Computed values

At the DFT-r2SCAN level, niobium metal (Nb) (Im-3m) (external pressure of 6 GPa) shows a cell volume per atom of 17.5 A^3/atom. As measured, Nb (Im-3m) at ambient pressure has a volume of 17.98 Å³/atom (diffraction).

At the DFT-r2SCAN level, TiAgAl2 (P4/mmm) shows a ρ × λ (directional average) of 13.73 10⁻¹⁶ Ω m², a basal-plane resistivity scaling figure of merit (ρ0λ) of 16.81 10⁻¹⁶ Ω m², a c-axis resistivity–mean free path product of 10.05 10⁻¹⁶ Ω m², a Hill-averaged Poisson ratio of 0.264, a polycrystalline longitudinal elastic wave velocity vl of 6.167 km s⁻¹ and a S-wave velocity of the polycrystalline material of 3.491 km s⁻¹.

According to DFT-PBEsol, L10 AuCu (P4/mmm) has a volumetric mass density of 15.22 g cm⁻³, a mean nearest-neighbour (NN) spacing of 2.679 angstrom, a unit-cell parameter a of 2.815 angstrom, a lattice parameter c of 3.586 angstrom and an average distance from the Au site to its 12 nearest neighbors of 2.724 angstrom. Measurements on AuCu (P4/mmm) find a = 2.8, c = 3.67 Å (X-ray diffraction). Measurements on AuCu (tetra-auricupride, P4/mmm) find a density of 15.03 g/cm³.

At the HSE06@PBE level, zinc blende boron phosphide shows a calculated bandgap energy of 1.96 eV. Experiment gives it a band gap of 2.0 eV (298 K).

At the DFT-PBEsol level, TaNbC2 (P-4m2) shows a volumetric mass density of 8.969 g cm⁻³, a mean nearest-neighbour (NN) spacing of 2.075 angstrom, a unit-cell parameter a of 3.390 angstrom, a lattice parameter c of 4.798 angstrom and an average distance from the Nb site to its 4 nearest neighbors of 2.080 angstrom.

According to HSE06@PBE, alpha-lithium aluminum oxide (external pressure of 4.5 GPa) has a calculated bandgap energy of 8.62 eV.

According to PET-OMat-S+D3(BJ) (machine-learned potential), silver aluminum oxide (AgAlO2) (P63/mmc) has an average lattice thermal conductivity at 300 K of 44.33 W/m-K, an in-plane (⊥ c) lattice thermal conductivity at 300 K of 47.75 W/m-K, a c-axis lattice thermal conductivity at 300 K of 37.51 W/m-K and an isotopically pure lattice thermal conductivity κ_pure at 300 K, averaged over x, y and z of 45.02 W/m-K.

According to DFT-PBEsol, MoZrTiN3 (I4mm) (lattice parameters set to HfZrTiN3 values) has a calculated bandgap energy of 0.00 eV.

At the PET-OMAD-S (machine-learned potential) level, RePt (Pmma) shows a G_Hill of 141.1 GPa, an E_VRH of 369.3 GPa, a Hill-averaged Poisson ratio of 0.308, a polycrystalline longitudinal elastic wave velocity vl of 4.850 km s⁻¹, a S-wave velocity of the polycrystalline material of 2.552 km s⁻¹ and a ΘD (elastic) of 347.5 K.

At the SevenNet-0 (machine-learned potential) level, B2 PdCu (Pm-3m) ((001) biaxial strain, ε = +2.4%) shows a cell volume per atom of 13.8 A^3/atom. In the lab, unstrained PdCu (Pm-3m) shows a volume of 13.34 Å³/atom (diffraction).

At the DFT-r2SCAN level, ZrTaNb2N4 (P-6m2) shows a C33 of 644.4 GPa, a C44 of 175.3 GPa, a Hill-averaged Poisson ratio of 0.244, a polycrystalline longitudinal elastic wave velocity vl of 7.700 km s⁻¹, a S-wave velocity of the polycrystalline material of 4.480 km s⁻¹ and a ΘD (elastic) of 666.7 K.

At the PBE+D4 level, fcc Ca (Fm-3m) (+1% biaxial strain in the (111) plane) shows a calculated bandgap energy of 0.00 eV. Measurements on unstrained Ca (Fm-3m) find a band gap of 0 eV (a metal, no gap).

According to DFT (LDA), HfZr2C2N (P3m1) has a cell volume per atom of 12.1 A^3/atom.

At the DFT-PBEsol level, Ga2AlNAs2 (I-4m2) shows a ΔEf of -0.20 eV per atom.

According to DFT-PBEsol, Al4SbP3 (P-43m) has a calculated bandgap energy of 0.43 eV.

According to DFT-PBEsol, SnHfO4 (Cmmm) has a volumetric mass density of 8.084 g cm⁻³, a mean nearest-neighbour (NN) spacing of 2.075 angstrom, a unit-cell parameter a of 6.780 angstrom, a b of 6.835 angstrom, a lattice parameter c of 3.202 angstrom and an average distance from the Hf site to its 6 nearest neighbors of 2.079 angstrom.

At the WC level, KYS2 (R-3m) shows a bulk modulus B0 of 47 GPa.

At the DFT-PBEsol level, L11 PtCu (R-3m) (at 3 GPa) shows an electronic density of states near the Fermi level (within about 0.2 eV) of 0.413 states/eV per atom and a mean magnitude of the group velocity on the Fermi surface of 7.568 10⁵ m/s.

According to DFT-HSE06, Na2Se (Fm-3m) (on the lattice of Na2S) has a calculated bandgap energy of 3.43 eV.

At the DFT-HSE06 level, wurtzite zinc sulphide (P63mc) (external pressure of 4 GPa) shows a calculated bandgap energy of 3.78 eV. In the lab, ZnS (2H, P63mc) at ambient pressure shows a band gap of 3.91 eV (2 K, gap at Gamma).

At the DFT-PBEsol level, tetragonal CsAuCl3 perovskite shows a lowest zone-center optical phonon frequency (negative if imaginary) of 37.63 cm-1.

At the PET-OMAD-S (machine-learned potential) level, disodium oxide (Na2O) (Fm-3m) (external pressure of 7.5 GPa) (remark: without LO-TO splitting) shows a highest phonon wavenumber at q = 0 (without LO–TO splitting) of 351 cm-1.

At the DFT-PBEsol level, WNb (Pm-3m) shows a bulk resistivity at room temperature of 4.0 micro-ohm cm.

At the GW (G0W0@PBE) level, boron nitride (BN) (F-43m) ((001)-plane biaxial strain: +1%, cell clamped out of plane) shows a calculated bandgap energy of 5.86 eV. When unstrained BN (zincblende, F-43m) is measured, the band gap is 6.4 eV (300 K, indirect).